DFT results

* ZrNb3Si4 (space group Pmmm, No. 47): rSCAN calculated energy gap 0.00 eV
* PbMg3S2Se2 (space group Cmm2, No. 35), on the lattice of CdMg3S2Se2: RPBE calculated energy gap 1.47 eV
* AlCu (space group P4/mmm), +2.25% biaxial strain in the (001) plane: DFT-PBEsol mean density of states in a window of roughly ±0.2 eV centred on E_F 0.313 states/eV per atom, mean carrier speed at the Fermi energy 9.031 10⁵ m/s, mean in-plane stress (negative in compression) 2.938 GPa
* ordered Ta0.5Nb0.5N (space group Pmm2, No. 25), +2.4% biaxial strain in the (100) plane: DFT-PBE average volume per atom 11.4 Å³ per atom
* rock-salt zirconium nitride (space group Fm-3m, No. 225), +0.75% uniaxial strain along [001]: optB88-vdW (remark: without LO-TO splitting) highest phonon wavenumber at q = 0 (without LO–TO splitting) 480 1/cm
* SbBPAs (space group R3m, No. 160): DFT-PBEsol density of states at the Fermi level 0.195 states/eV per atom, mean carrier speed at the Fermi energy 6.217 10⁵ m/s
* cubic potassium hexachlorotellurate (space group Fm-3m, No. 225), at 4 GPa: DFT (LDA) harmonic mean of the directional hole effective masses 1.259 m_e
* Ti3W4 (space group Fmmm, No. 69): r2SCAN+rVV10 mean density of states in a window of roughly ±0.2 eV centred on E_F 1.120 states/eV per atom
* ordered Hf0.2Ti0.8N (space group I4/m, No. 87), -1.5% biaxial strain in the (100) plane: PET-OMat-S (machine-learned potential) average volume per atom 9.9 Å³ per atom
* rutile tin dioxide (space group P42/mnm, No. 136), +1.5% biaxial strain in the (001) plane: DFT-PBE average volume per atom 12.8 Å³ per atom [experimental value: unstrained SnO2 (P42/mnm): volume 11.91 Å³/atom (diffraction)]
* L12 TiPd3, on the lattice of TiZn3: DFT-PBE bulk modulus 180 GPa
* TiO2 (titanium dioxide) (space group P42/nmc, No. 137): DFT-PBEsol (remark: doubtful: the cell is unstable against strain in DFT) C11 299.4 GPa, C12 331.1 GPa, C13 67.60 GPa, C33 193.9 GPa, C44 -152.0 GPa
* quartz (silica) (space group P3221, No. 154): DFT-PBE average volume per atom 12.8 Å³ per atom [experimental value: volume 12.56 Å³/atom (diffraction)]
* ordered ZnSe0.5Te0.5 (space group P3m1, No. 156): PET-OMat-S (machine-learned potential) isotropic shear modulus μ (Hill approximation) 22.65 GPa, VRH-averaged elastic modulus E 58.51 GPa, C11 79.32 GPa, C12 35.48 GPa, C13 24.18 GPa, C33 94.38 GPa
* ZrTa4C5 (space group C2/m, No. 12), +0.8% biaxial strain in the (001) plane: PET-MAD-S 1.6 (machine-learned potential) average volume per atom 11.6 Å³ per atom
* Ta2Nb2TiMoN6 (space group P-6, No. 174): DFT-PBEsol mean density of states in a window of roughly ±0.4 eV centred on E_F 0.144 states/eV per atom